Compound & Symmetry & System & Functional & Theoretical band gap [eV] & observed \\
\hline
Zr₂HfN & P6₃/mmc, No. 194 & with the lattice vectors of Zr₂TiN & HSEsol & 0.00 & - \\
two-layer pseudowollastonite (CaSiO3) & C2/c & +2.4% uniaxial strain along [001], other dimensions held & vdW-DF3-opt2 & 4.63 & - \\
ZrNi2P2 & I4/mmm & - & HSE12s & 0.00 & - \\
AuTlBr₄ & C2/m, No. 12 & (010) in-plane biaxial strain of -2.25%, no out-of-plane cell relaxation & LDA & 0.53 & - \\
Sc2Ni3Rh3B4 & Cmmm & - & HSE06 & 0.00 & - \\
beta-gallium(III) oxide & C2/m, No. 12 & -4.5% (001) biaxial strain & r2SCAN & 3.26 & unstrained Ga2O3 (β, C2/m): band gap 4.6 eV \\
Ca2RuRhGe2 & P-4m2 & - & revTPSS & 0.00 & - \\
MgHg₂Zn₂Te₅ & Imm2, No. 44 & - & DD-RSH-CAM & 1.35 & - \\
rhombohedral antimony(III) telluride & - & +1.6% [1-100] uniaxial strain, lateral dimensions fixed & r2SCAN+D3(BJ) & 0.27 & unstrained Sb2Te3 (rhombohedral, R-3m): band gap 0.3 eV \\
Ga₇NSb₆ & I-4m2, No. 119 & with the lattice vectors of Ga₇NAs₆ & HSE06 & 0.00 & - \\
GdCo₂Si₂ & I4/mmm, No. 139 & - & PBEsol+U & 0.00 & - \\
BaSrPb₄Te₆ & C2/m, No. 12 & ε_[010] = -2.4%, uniaxial & HSE06 & 1.84 & - \\
Cd₆Zn₂SSe₇ & P3m1, No. 156 & +4.5% (0001) biaxial strain & PBEsol & 0.57 & - \\
B2 rhodium aluminide & - & (110) in-plane biaxial strain of -3%, no out-of-plane cell relaxation & r2SCAN+rVV10 & 0.00 & - \\
Ta5Rh & Cmmm & - & HISS & 0.00 & - \\
KLaS2 & P63/mmc & - & r2SCAN & 2.98 & KLaS2 (R-3m): band gap 3.82 eV (doped, band edge in photoluminescence excitation) \\
zinc-blende InSb & F-43m & -1% uniaxial strain along [110] & MVS & 1.37 & unstrained InSb (sphalerite, F-43m): band gap 0.18 eV (at Γ) \\
BaCuO₄ & P-1, No. 2 & - & LDA+U & 0.97 & - \\
ZnSe & P3m1 & +3% biaxial strain in the (0001) plane & PBEsol & 0.99 & unstrained ZnSe (phase not stated): band gap 2.7 eV (300 K, direct; zincblende and wurtzite not distinguished) \\
Sr₂HfS₄ & I4/mmm, No. 139 & with the lattice vectors of Ba₂HfS₄ & PBE0 & 2.22 & - \\
ZnGeO3 & Amm2 & +2% uniaxial strain along [010] & mTASK & 3.15 & - \\
MgZn₃TeS₂Se & Amm2, No. 38 & - & HSE06 & 1.63 & - \\
LaOBr & P4/nmm & - & PBEsol+U & 3.60 & optical gap 5.35 eV (powder, diffuse reflectance edge) \\
Ag₂CdGeCl₆ & R3, No. 146 & with the lattice vectors of Ag₂PbGeCl₆ & B3PW91 & 4.06 & - \\
MgZn₅O₆ & C222, No. 21 & - & r2SCAN & 1.58 & - \\
ZrNbSi2As2 & P4mm & - & PBEsol & 0.00 & - \\
orthorhombic indium vanadate & - & [010]–[001] shear strain: +2.25% & GW (G₀W₀@r2SCAN) & 5.38 & - \\
Zn₂STe & P-4m2, No. 115 & - & HSE06 & 1.87 & ZnS0.5Te0.5 (alloy): band gap 2.36 eV \\
alpha-lead(II) oxide & - & ε_[001] = +3%, uniaxial & DD-PBE0 & 2.09 & unstrained PbO (tetragonal, P4/nmm): band gap 1.9 eV (indirect) \\
Bi₃SbNb₄O₁₆ & P1, No. 1 & - & HSE06 & 3.66 & - \\
ZnPb2Br5Cl & Cm & - & HSE06 & 3.87 & - \\
CuTaSn & P63/mmc & - & r2SCAN & 0.00 & - \\